Simulation summary

zinc blende CdSe (F4̄3m)
functional: PBEsol
calculated minimum direct band gap: 0.453 eV
experiment: band gap = 1.67 eV (zincblende)

Ti4CN (I-4m2), +1% uniaxial strain along [100]
functional: LDA
V/N: 12 Å3/atom

SnGe₄STe₄ (R3m)
functional: rVV10
direction-averaged hole mass mh (harmonic mean): 0.287 m₀

BiIn (F4̄3m), +3% biaxial strain in the (110) plane, other dimensions held
functional: LAK
remark: doubtful
mean density of states in a window of roughly ±0.2 eV centred on EF: 0.054 states/eV per atom

Y₂GeO₅ (C2/c), +0.8% biaxial strain in the (001) plane
functional: PBE
V/N: 15 Å3/atom
experiment: unstrained Y2GeO5 (C2/c): volume = 14.09 Å³/atom (300 K, diffraction)

ordered Sc₀.₅In₀.₅N (Cmmm)
functional: PBEsol
calculated minimum direct band gap: 1.195 eV

SnSiC2 (P3m1)
functional: PW91
me*: 0.40 m₀

AsSbSTe2, sheet
functional: HSE06@PBE
remark: doubtful
IP: 6.0 eV